{"compound": "NaMo6Cl13", "space_group": "P-1", "method": "r2SCAN+U+rVV10", "atomic volume [Å³/atom]": 23.8}
{"compound": "Sr11Sb10", "space_group": "I4/mmm", "experiment": "volume 33.36 Å³/atom (130 K, diffraction)", "method": "r2SCAN+rVV10", "atomic volume [Å³/atom]": 34.0}